- MoZrN₂ (No. 129): SevenNet-0 (machine-learned potential) elastic constant C44 12.40 GPa, νH 0.409
- D022 TaAl₃, -3.6% biaxial strain in the (110) plane: DFT (PBEsol) strain perpendicular to the (110) plane 1.288 %
- CaAlSiH (No. 156): PBE+D3 average volume per atom 17.1 Å^3/atom
- CuIr (No. 123): DFT (r2SCAN) average DOS within approximately ±0.2 eV of the Fermi level 1.488 states/eV per atom, VRH shear modulus G 75.95 GPa, E_Hill 206.9 GPa, elastic constant C12 211.6 GPa, elastic constant C13 217.7 GPa, elastic constant C33 255.7 GPa
- half-Heusler ScNiSb: DFT (PBEsol) VRH shear modulus G 72.63 GPa, E_Hill 179.9 GPa, elastic constant C11 217.0 GPa, elastic constant C12 63.67 GPa, elastic constant C44 70.05 GPa
- antifluorite Na2S (Fm-3m), at 6 GPa: PET-MAD-S 1.6 (machine-learned potential) average volume per atom 19.7 Å^3/atom; vs lab value: Na2S (Fm-3m) at ambient pressure: volume = 23.39 Å³/atom (diffraction)
- φ-AgIn₂ (No. 140): DFT (PBEsol) average DOS within approximately ±0.2 eV of the Fermi level 0.398 states/eV per atom, free-carrier plasma energy averaged over all directions 8.150 eV, Drude plasma frequency for light polarized in the basal plane 8.258 eV, Drude plasma energy ħω_p along the c axis 7.930 eV, orientationally averaged ρλ figure of merit 9.325 10⁻¹⁶ Ω m², basal-plane resistivity scaling figure of merit (ρ0λ) 9.205 10⁻¹⁶ Ω m²
- Mg2FeBr6 (Fm-3m): WC (remark: doubtful: it includes the strain energy of another functional's geometry) formation energy from the elements -0.63 eV/atom
- wurtzite ZnO (P63mc), +2.25% biaxial strain in the (0001) plane, other dimensions held: PBE0@PBE calculated energy gap 3.24 eV; vs lab value: unstrained ZnO (P63mc): band gap = 3.2 eV (300 K)
- TiAl₂B₆ (No. 166): DFT-LDA average volume per atom 8.2 Å^3/atom
- NiAgAl (No. 107), on the lattice of NiCuAl: PW91 calculated energy gap 0.00 eV
- Mo₂ZrTiN₄ (No. 99): SevenNet-l3i5 (machine-learned potential) formation energy from the elements -0.90 eV/atom
- BAl2As2Sb (I-4m2): DFT (PBEsol) elastic constant C44 43.22 GPa, νH 0.278, empirical Vickers hardness estimate 5.992 GPa, longitudinal acoustic velocity (polycrystalline average) 5.460 km s⁻¹, polycrystalline transverse sound velocity 3.028 km s⁻¹, Debye temperature ΘD from the average sound velocity 361.1 K
- SrTl (Pm-3m): DFT (PBEsol) bulk elastic modulus 30 GPa
- Ba₂N (No. 166): WC calculated energy gap 0.00 eV; vs lab value: band gap = 0 eV (metallic, no gap)
- Ta₂PtAl₅ (No. 123): PET-OMAD-S (machine-learned potential) (remark: without LO-TO splitting) highest phonon wavenumber at q = 0 (without LO–TO splitting) 336 cm-1
- B2 CoAl: DFT (PBE) (remark: without LO-TO splitting) highest phonon wavenumber at q = 0 (without LO–TO splitting) 339 cm-1
- δ-TiCu: DFT-LDA (remark: doubtful: it includes the strain energy of another functional's geometry) formation energy from the elements -0.08 eV/atom; vs lab value: TiCu (P4/nmm): formation enthalpy = -19.2 kJ/mol, or -0.0995 eV/atom (powder, high-temperature calorimetry)
- AlB₂N₃ (No. 119): PET-MAD-S 1.6 (machine-learned potential) VRH shear modulus G 230.1 GPa, E_Hill 548.7 GPa, elastic constant C11 670.8 GPa, elastic constant C12 36.77 GPa, elastic constant C13 164.1 GPa, elastic constant C33 606.8 GPa
- AgCuAl (F-43m), on the lattice of RuCuAl: rev-vdW-DF2 calculated energy gap 0.00 eV
- AuGa2 (Fm-3m), on the lattice of PtGa2: DFT (PBEsol) bulk elastic modulus 134 GPa
- delafossite CuAlO₂ (No. 166), +0.5% biaxial strain in the (0001) plane: PET-OMAD-S (machine-learned potential) (remark: without LO-TO splitting) highest phonon wavenumber at q = 0 (without LO–TO splitting) 743 cm-1; vs lab value: unstrained CuAlO2 (delafossite, R-3m): highest zone-centre phonon = 767 cm⁻¹ (powder, Raman spectroscopy)
- Cs₂LiBiCl₆ (No. 225): DFT (PBEsol) average volume per atom 28.8 Å^3/atom
- Sr₂ZnN₂ (No. 139), on the lattice of Ca2ZnN2: PBE0@PBE calculated energy gap 2.27 eV